According to r2SCAN+rVV10, CsNdS2 (R-3m) has a cell volume per atom of 30.9 Å^3/atom.

At the r²SCAN level, ScNiSi (Pnma) shows a formation energy from the elements of -0.91 eV atom⁻¹.

At the r²SCAN level, Nb2CP (P6_3/mmc) shows a formation energy from the elements of -0.89 eV atom⁻¹.

At the r²SCAN level, Na5Hg2 (Ibam) shows a mass per unit volume of 4.26 g cm⁻³, an E_hull (compound itself excluded from the hull) of 7 meV atom⁻¹, a cohesion energy of 1.07 eV atom⁻¹ and a total DOS at the Fermi energy of 0.36 per eV per atom.

According to r2SCAN+U, K2Ni3F8 (C2/m) has a calculated direct gap E_g^dir of 4.92 eV.

According to r²SCAN, a (110) slab of B2 CoGa (Pm-3m) (remark: on (110), O next to Co and Ga, H to Co) has a DFT-r2SCAN energy of side-by-side H2O dissociation products of -0.54 eV.

At the r²SCAN level, a (210) slab of hafnium diarsenide (Pnma) (remark: on (210), O next to Hf, H to As and Hf) shows a kinetic barrier to dissociation of surface-bound H2O with the r2SCAN meta-GGA of 0.51 eV, a DFT-r2SCAN energy of side-by-side H2O dissociation products of -1.26 eV and a r2SCAN transition-state energy for H2O dissociation of -0.562 eV.

At the r²SCAN level, the (150) surface of LaMnSi2 (Cmcm) shows a DFT-r2SCAN adsorption energy of atomic hydrogen of -0.28 eV, a DFT-r2SCAN adsorption energy of atomic nitrogen of -0.70 eV and a r2SCAN-calculated ΔΔE_ads(H − N) of 0.42 eV.

At the r²SCAN level, a (10-10) slab of SmPt4Al6 (P-6m2) shows a γ_surf of 1.50 J/m².

In experiments on BiInS3 (Pnma), the band gap is 1.3 eV (film, 500 nm, optical absorption). At the HSE06 with spin-orbit coupling level, BiInS3 (Pnma) shows a calculated E_gap of 1.74 eV.

At the r2SCAN, quasi-harmonic to first order level, BaSn3O4 (P-62c) shows a r²SCAN linear thermal expansion coefficient α_c at 300 K of 11.0 10⁻⁶/K.

As measured, LuPO4 (I41/amd) has a band gap of 8.3 eV. At the HSE06 level, zircon-type lutetium phosphate (I4_1/amd) shows a calculated direct gap E_g^dir of 8.10 eV.